At the DFT-PBE level, Cd substituting for Ga in In3GaO6 in R3 (1 in 4) shows a net spin magnetization integrated over the cell of 1 Bohr magnetons and a maximum spin magnetic moment on a single atom of 0.103 Bohr magnetons.
At the PET-MAD-S 1.6 (machine-learned potential) level, orthorhombic ordered Ga₀.₈Al₀.₂P in Imm2 shows a lowest q = 0 optical phonon frequency ν_opt (minus sign if imaginary) of 80.68 cm-1.
At the HSE06@PBE level, a thin (101̄0)-oriented layer of ZnTe (zinc telluride) (~11 Å thick, outermost Te replaced by S) shows an ionisation energy of 6.00 eV.
According to DFT-PBEsol, the (11-20) surface of AgGaNBr in R3m (8.3 Å film) has an ionisation energy of 6.22 eV.
At the DFT (LDA) level, the neutral cesium vacancy (V_{Cs}) in cubic Cs₂CuF₆ (cesium copper fluoride) in Fm3̄m (36-atom host supercell) (remark: doubtful) shows a density of states N(E) averaged over approximately E_F ± 0.4 eV of 0.400 states/eV per atom and a spin polarization near the Fermi level of 50.21 %.
According to DFT-PBE, the (101̄0) facet of trigonal Pb₂SnSeTe₂ in P3̄m1 (11.8 Å thick film) has a calculated E_gap of 0.40 eV.
At the DFT-PBE level, the (11-20) surface of YScAlN3 in P3m1 (4.8 Å film) (remark: doubtful: it includes the strain energy of another functional's geometry) shows a specific surface energy of 2.45 J/m2.
According to DFT-PBEsol, the (112̄0) facet of trigonal AlBN₂ in P3m1 (4.3 Å thick film) has a specific surface energy of 1.64 J/m2.
According to LAK, TaNbP2 in Cm (remark: doubtful: it includes the strain energy of another functional's geometry) has a ΔE_f of -0.99 eV per atom.
At the DFT-PBEsol level, the (001) surface of rutile SnO2 in P42/mnm (8.0 Å film) shows an ionisation energy of 6.47 eV. Experiment gives SnO2 (rutile, P42/mnm) an ionisation energy of 8.5 eV.
At the HSEsol level, the (101̄1) facet of hexagonal TiO₂ (titanium oxide) in P6₂22 (7.8 Å thick film) shows a calculated E_gap of 5.01 eV. In experiments on bulk TiO2 (phase not stated), the band gap is 3.2 eV (pure).
At the DFT-PBEsol level, the (110) facet of tetragonal ordered Mg₀.₅Zn₀.₅O in P4/mmm (6.4 Å thick film) shows a calculated direct band gap of 2.434 eV. Experimentally, Mg0.5Zn0.5O (alloy, P63mc) has a band gap of 4.5 eV (film).
At the PET-OMat-S (machine-learned potential) level, cubic Cs₂PbGeBr₆ in Fm3̄m shows a ΔE_f of -1.34 eV per atom.
According to DFT-PBE, the (001) facet of tetragonal Nb₄N₅ (niobium nitride) in I4/m (6.4 Å thick film) has a density of states N(E) averaged over approximately E_F ± 0.2 eV of 0.357 states/eV per atom.
At the SevenNet-l3i5 (machine-learned potential) level, the neutral silver vacancy (V_{Ag}) (site 2 of 3) in trigonal Au-Ag compound AuAg₅ in P3̄m1 (24-atom simulation cell, Au-rich chemical potentials) shows a defect formation enthalpy ΔH_f of 0.69 eV.
At the DFT (r2SCAN) level, sodium on the rubidium site (Na_{Rb}) in B1 RbH (sublattice concentration 1/27) shows a unit cell dimension a of 5.966 Å, an average distance from the dopant site to its 6 nearest neighbors of 2.760 Å and a relative change in volume per atom of -1.822 %.
According to DFT-PBE, trigonal GaSc₂N₃ (gallium scandium nitride) in P3̄m1 has an average volume per atom of 10.9 Å³ per atom.
According to PET-OMat-S (machine-learned potential), the (0001) surface of FeCo2 in P-3m1 (18.5 Å film) has a specific surface energy of 2.12 J/m2.
At the DFT-PBE level, B2 SiCo shows a unit cell dimension a of 2.785 Å.
According to rev-vdW-DF2, 1T-SnSe₂ has a calculated direct band gap of 0.678 eV. When it is measured, the smallest direct gap is 1.97 eV (CdI2 type, single crystal, 77 K, allowed direct transitions, optical absorption edge).
At the PBE+D3(BJ) level, a nanosheet of tetragonal Sn₃ZnO₄ (tin zinc oxide) in I4mm (1 layer thick) shows a ⟨d_NN⟩ of 2.100 Å, a geometric thickness (center to center of the outermost atoms) of 2.338 Å and a unit cell dimension a of 5.469 Å.
At the SCAN level, a nanosheet of trigonal HfPt₂S₆ (hafnium platinum sulfide) in P3̄1m (N = 2 layers) shows an ionisation energy of 6.35 eV.
At the DFT (LDA) level, the (001) surface of MgC2 in I4/mmm (8.4 Å film) shows a calculated direct band gap of 2.573 eV.
According to PET-OMat-S+D3(BJ) (machine-learned potential), rhombohedral TiSnSi₈C₁₀ in R3m has an incompressibility of 196 GPa.
At the DFT-PBEsol level, the (100) facet of tetragonal WIrO₄ (tungsten iridium oxide) in P4̄2₁m (6.9 Å thick film) shows a specific surface energy of 1.34 J/m2.
According to DFT (LDA), the (110) facet of zinc-blende InBi (9.5 Å thick film) has an ionisation energy of 4.37 eV.
At the DFT (r2SCAN) level, GaAl3Sb4 in Amm2 shows a calculated E_gap of 0.82 eV.
According to HSE06@PBE, rhombohedral Al₂S₃ (aluminum sulfide) in R3̄c has a calculated largest eigenvalue gap in the neighborhood of the Fermi level of 3.413 eV and a calculated HOMO-LUMO gap of 3.413 eV. In the lab, Al2S3 (P61) shows a band gap of 4.1 eV.
According to DFT (LDA), the (110) facet of rock-salt HfC (6.5 Å thick film) has a ⟨d_NN⟩ of 2.145 Å, a vertical distance between the film's topmost and bottommost nuclei of 4.622 Å and a shortest nearest-neighbor distance of 2.136 Å.
According to PW91, rhombohedral NiO (nickel oxide) in R3̄m has a maximum spin magnetic moment on a single atom of 1.328 Bohr magnetons. Measurements on NiO (R-3m) find an ordered moment of 2 μB (rhombohedral, for Ni, neutron diffraction).
At the DFT-PBEsol level, trigonal Hg₂Zn₄Se₃Te₃ in P3m1 shows a unit cell dimension a of 4.232 Å and a c-axis lattice parameter of 21.00 Å.
At the r2SCAN+D3(BJ)-ATM+SOC level, a neutral C interstitial in Sn2Si4C5Ge in Cm (36-atom cell, from the pure elements) (remark: doubtful: it includes the strain energy of another functional's geometry) shows a defect formation enthalpy ΔH_f of 3.67 eV.